Computed values

1. orthorhombic Pt3ZnO6 (Cmmm), under uniaxial strain of +1.5% in the [100] direction, other dimensions fixed: DFT-r2SCAN strain energy 2.608 meV atom⁻¹, uniaxial stress σ (positive in tension) 5.203 GPa
2. layered hexagonal aluminium nitride, P = 10 GPa: DFT-PBEsol (remark: without LO-TO splitting) highest optical phonon frequency at Γ 737 1/cm; vs experiment: AlN (F-43m): highest zone-centre phonon 646 cm⁻¹ (film, infrared spectroscopic ellipsometry)
3. Ga2SeS (P3m1): DFT-r2SCAN (remark: doubtful: it includes the strain energy of another functional's geometry) ΔE_f -0.72 eV/atom
4. tetragonal LaBiGa2O6 (P4/mmm), P = 9 GPa: PET-OMat-S (machine-learned potential) cell volume per atom 11.4 Å3/atom
5. cubic AuAg (Pm-3m): PET-OMAD-S (machine-learned potential) energy relative to the R-3m phase 25.04 meV atom⁻¹
6. Pb3Hg2Se5 (C2/m): DFT-PBEsol calculated bandgap 0.00 eV
7. wurtzite gallium(III) antimonide (P6_3mc): DFT-r2SCAN calculated minimum direct band gap 0.382 eV; vs experiment: GaSb (P63mc): band gap 0.84 eV (nanostructure, monochromated valence EELS onset)
8. trigonal GeTiCSn (P3m1): DFT-r2SCAN ΔE_f 0.47 eV/atom
9. rhombohedral Mg2SSe (R-3m), (11-20) in-plane biaxial strain of -1.2%: PBEsol+D3(BJ) (remark: without LO-TO splitting) highest optical phonon frequency at Γ 367 1/cm
10. tetragonal YPt2InAs (P4/nmm): DFT-PBEsol average DOS within approximately ±0.2 eV of the Fermi level 0.602 states/eV per atom
11. hexagonal VNbC2 (P-6m2), (0001) in-plane biaxial strain of -4.5%: AM05 calculated bandgap 0.00 eV
12. Sn3SO6, ultrathin sheet: DFT (LDA) E_vac − E_VBM 5.82 eV